rhombohedral Lu<sub>2</sub>O<sub>3</sub> (R-3c) by DD-r²SCANH with spin-orbit coupling -> calculated band gap 6.90 eV; vs experiment: Lu2O3 (Ia-3): band gap = 5.5 eV (optical edge)
NiSnO3 (R3c), (01-12) surface by r²SCAN+U (remark: may be polar) -> surface formation energy 1.76 J/m²
LuBiO4 (Cmmm) by DFT (r2SCAN) -> magnetic moment per atom 0.00 μB/atom
monoclinic Pt<sub>2</sub>PdCuO<sub>4</sub> (P2/m) by r²SCAN+U -> atomic volume 12.3 Å3/atom
orthorhombic Al<sub>2</sub>CaSiS<sub>6</sub> (Cmce) by hybrid DFT (HSE06) -> HSE06 Raman shift of the most intense line 405 1/cm, absolute Raman efficiency of the dominant line above 50 cm⁻¹ at the HSE06 level 478.3 10⁻⁹ per cm and steradian, total Raman scattering efficiency above 50 cm⁻¹ (HSE06, LO modes excluded) 1216.8 10⁻⁹ per cm and steradian, fraction of the total integrated Raman intensity in the strongest peak (HSE06) 39 %, frequency of the highest optical mode at Γ calculated with the HSE06 hybrid functional, neglecting LO–TO splitting 605 1/cm
rhombohedral HfCa<sub>2</sub>N<sub>2</sub> (R-3m) by r²SCAN+rVV10 -> lowest principal plasma energy 1.39 eV, intermediate principal plasma energy normalized to the largest 1, solar absorptance of a flat surface 54 %, daylight transmittance at a film thickness of 10 nm 64 %, LSPR quality factor −ε′/ε″ (λ = 1064 nm) 0.95, R(1064 nm) 63 %
Ir2B3 (P63/mmc) by r²SCAN, from the Fermi surface -> average plasma frequency 4.70 eV
hexagonal Be<sub>2</sub>Hf (P6/mmm) by DFT (r2SCAN) -> E<sub>form</sub> -0.20 eV per atom